crystal, symmetry, expt., theory, mean atomic volume [Å³/atom]
alpha-NbO2, I41/a, volume 11.72 Å³/atom (diffraction), r2SCAN+rVV10, 11.7
MoTi₃C₄, "Pm3̄m, cubic", -, r2SCAN, 10.1
TlBO2, R-3c, TlBO2 (P41): volume 15.91 Å³/atom (diffraction), r2SCAN, 15.7
GaZn₂Pt₃, "P4/mmm, tetragonal", -, optB86b-vdW, 14.5